| formula | symmetry | system | theory | remark | net magnetization [μB/atom] | experimental value |
|---|---|---|---|---|---|---|
| VCsI3 | P6_3/mmc | - | PBEsol0 | - | 0.60 | - |
| CrPI | - | two-dimensional crystal | rev-vdW-DF2 | - | 0.67 | - |
| ReScSr2O6 | Fm-3m | - | r²SCAN | doubtful | 0.20 | - |
| PtMnTe2 | Pmma | - | PBEsol | - | 0.80 | - |
| stannite Cu2MnSnS4 | I-42m | - | RPBE | - | 0.61 | saturation moment per atom 0.5875 μB (in a saturating field, 1.4 K, vibrating-sample magnetometry) |
| V2MoHfO8 | C222 | 1 + 1 superlattice | r²SCAN | - | 0.33 | - |
| Ni2Mn2SeSTe2 | P3m1 | 2 + 2 superlattice | HSE03 | doubtful | 0.75 | - |
| FeBr2 | - | two-dimensional crystal, two layers, parallel, Br over Fe | PBE | - | 1.33 | - |
| MnS2 | - | two-dimensional crystal | r²SCAN | not the ground state | 1.00 | - |
| CrNF | Cmmm | - | PBEsol+U | - | 0.67 | - |
| VS2 | I-42d | - | LDA | - | 0.33 | - |
| FeCo2 | P-6m2 | - | WC | - | 1.84 | - |
| Ni2PdFe | P4/mmm | - | WC | - | 1.16 | - |
| PdNiCo6 | Pmn2_1 | 2 + 2 superlattice | PBEsol | - | 1.38 | - |
| GdC | Fm-3m | - | WC | - | 3.42 | - |
| Cu4YCeSi2Ge2 | P4mm | 1 + 1 superlattice | LDA | - | 0.04 | - |
| BiPtGd | F-43m | - | PBE | - | 2.33 | saturation moment per atom 2.167 μB (single crystal, in a saturating field, 1.4 K, high-field magnetisation) |
| Fe2Co2NiPd | P3m1 | 2 + 2 superlattice | PBEsol | - | 1.56 | - |
| SnVSe4 | P2/m | - | LDA | - | 0.06 | - |
| Zn2AuAgCo4 | P2/m | 1 + 1 superlattice | WC | - | 0.71 | - |
| FePdNiPt | P4/mmm | 1 + 1 superlattice | r²SCAN | - | 1.22 | - |
| MnCoPtNi | P4mm | - | PBE | - | 1.56 | - |
| NiPdCoFe | Pmmm | - | LDA | - | 1.35 | Fe0.25Co0.25Ni0.25Pd0.25 (alloy, Fm-3m): saturation moment per atom 1.478 μB (magnetization isotherm at 50 K) |
| RuAlBi2O6 | R3 | 2 + 2 superlattice | PBE | - | 0.10 | - |